Calculated properties

## trigonal TiSnPtS₆ (P3m1, no. 156)
r2SCAN+D3(BJ) results
ρ: 5.010 g/cc
average nearest-neighbor distance ⟨dNN⟩: 2.458 Å
cell parameter a: 3.542 Å
lattice parameter c: 16.90 Å
⟨d⟩ from the S site to its 3 NNs: 2.458 Å

## cubic NiAl₂ (Fm3̄m, no. 225)
BLYP results
highest Γ-point phonon frequency of the simulation cell: 307.4 cm^-1

## orthorhombic ordered Ba₀.₇₅Sr₀.₂₅HfO₃ (Amm2, no. 38), biaxially strained by +2.4% in the (001) plane
GGA-PBEsol results
maximum first-shell bond length around oxygen: 2.130 Å
lattice strain Δd/d0 of the (001) planes: -1.420 %

## tetragonal TiCuAl₆ (P4/mmm, no. 123)
PET-OMAD-S (machine-learned potential) results
stiffness matrix element C44: 11.13 GPa
isotropic Poisson ratio (VRH): 0.358

## tetragonal LaTi₂Ir₃ (P4/mmm, no. 123)
PBEsol+DMFT results
max. long-lived d moment (PM state): 0.052 μ_B
instantaneous d-shell moment (maximum over sites): 1.539 μ_B
quasiparticle mass enhancement 1/Z: 1.037

## orthorhombic ordered YSc₀.₅Al₀.₅N₂ (Pmmm, no. 47)
r2SCAN+SOC results
ΔHf: -1.60 eV per atom

## CaZn3SeTe3 (R3m), at 2 GPa
LDA results
mean atomic volume: 27.8 Å³/atom

## monoclinic LiTe₂S (Cm, no. 8)
optB88-vdW results
electronic DOS in a window of about ±0.2 eV centered on the Fermi energy: 0.333 states/eV per atom
average Fermi velocity: 3.830 10⁵ m/s
direction-averaged Drude plasma frequency: 2.404 eV
orientationally averaged ρλ figure of merit: 38.53 10⁻¹⁶ Ω m²

## orthorhombic B₅N₃PAs (Imm2, no. 44), shear strain of +0.75% between the [001] and [100] directions
r²SCAN results
E_strain: 0.363 meV atom⁻¹
shear stress τ: 1.860 GPa

## ZrVS4 (Cm), on the lattice of ZrMoS4
r2SCAN+D3(BJ) results
remark: without LO-TO splitting
highest phonon wavenumber at q = 0 (without LO–TO splitting): 390 cm^-1

## antiperovskite Sr₃NBi
HSE06 results
theoretical VBM–CBM gap: 0.89 eV
observed: optical gap 0.89 eV (at an unstated temperature, by diffuse reflectance, on a powder)

## cubic ZnO₂, biaxially strained by +3% in the (001) plane
r²SCAN results
theoretical VBM–CBM gap: 2.70 eV
observed: ZnO2 (Pa-3): band gap 4.5 eV (nanostructure, optical measurement)

## Y2AlInO6 (Cm)
r²SCAN results
static relative permittivity: 12.2

## trigonal In₆As₅N (P31m, no. 157)
GGA-PBEsol results
bulk modulus K: 63 GPa

## TaPt4 (I4/m)
LAK results
electronic DOS in a window of about ±0.2 eV centered on the Fermi energy: 0.971 states/eV per atom

## cubic TiCrNiAl (F4̄3m, no. 216), +1.2% axial strain in the [001] direction
WC results
electronic DOS in a window of about ±0.2 eV centered on the Fermi energy: 1.761 states/eV per atom
average Fermi velocity: 1.307 10⁵ m/s
spin polarisation near the Fermi level: -63.04 %
largest local spin magnetic moment μ_spin: 1.433 μ_B

## monoclinic Zr₂AlSi₂ (C2/c, no. 15)
GGA-PBEsol results
theoretical VBM–CBM gap: 0.00 eV

## tetragonal CuAgIn₂S₄ (I4̄, no. 82)
HSE06 results
ΔHf: -0.60 eV per atom

## Sr2AlFeO6 (Fm-3m)
TPSS results
remark: not the ground state
net magnetization: 0.30 μ_B/atom

## monoclinic BeCd₄Se₂Te₃ (Cm, no. 8)
GGA-PBEsol results
effective mass of electrons: 0.08 m_e

## trigonal CaMg₅As₄ (P3̄m1, no. 164)
HSE12 results
theoretical VBM–CBM gap: 1.88 eV

## monoclinic ordered LaYTe₀.₅Se₁.₅At₂ (Cm, no. 8)
PET-MAD-S 1.6+D3(BJ) (machine-learned potential) results
mean atomic volume: 37.4 Å³/atom

## orthorhombic ordered AlP₀.₂₅As₀.₇₅ (Amm2, no. 38)
PET-OMat-S (machine-learned potential) results
mean atomic volume: 22.8 Å³/atom

## orthorhombic Ba₂CuO₃ (Immm, no. 71), +1% axial strain in the [001] direction
r²SCAN results
electronic DOS in a window of about ±0.2 eV centered on the Fermi energy: 0.116 states/eV per atom
E_strain: 0.664 meV atom⁻¹
uniaxial stress (+ tensile, − compressive): 1.207 GPa

## orthorhombic Ti₄Pt₄Pb₃Si (Amm2, no. 38), at the lattice parameters of Ti₄Pt₄Ge₃Si
HSE06 results
theoretical Eg (direct): 1.190 eV

## tetragonal PbAl₂S₄ (I422, no. 97)
r²SCAN results
hole effective mass (harmonic mean over directions): 1.169 m_e

## tetragonal CsInS₂ (I4/mcm, no. 140)
GGA-PBEsol results
remark: without LO-TO splitting
highest phonon wavenumber at q = 0 (without LO–TO splitting): 326 cm^-1

## orthorhombic HfGe₂ (Fddd, no. 70)
HSE06 results
remark: without LO-TO splitting
highest phonon wavenumber at q = 0 (without LO–TO splitting): 242 cm^-1

## Rh3Cu (P4/mmm)
MACE-MPA-0 (machine-learned potential) results
remark: without LO-TO splitting
highest phonon wavenumber at q = 0 (without LO–TO splitting): 214 cm^-1

## trigonal Zr₄V₂C₃ (P31m, no. 157), at the lattice parameters of Nb₄V₂C₃
GGA-PBEsol results
basal-plane resistivity due to electron-phonon scattering at 300 K: 58.95 μΩ cm
phonon-limited resistivity along the c axis at 300 K: 64.54 μΩ cm
λ: 0.424
average distance an electron travels between collisions at 300 K: 3.023 nm

## tetragonal TaNi (P4/nmm, no. 129)
PET-OMat-S (machine-learned potential) results
remark: without LO-TO splitting
highest phonon wavenumber at q = 0 (without LO–TO splitting): 233 cm^-1

## rhombohedral Ga₂AlB₂P₅ (R3m, no. 160)
LDA results
hole effective mass (harmonic mean over directions): 0.284 m_e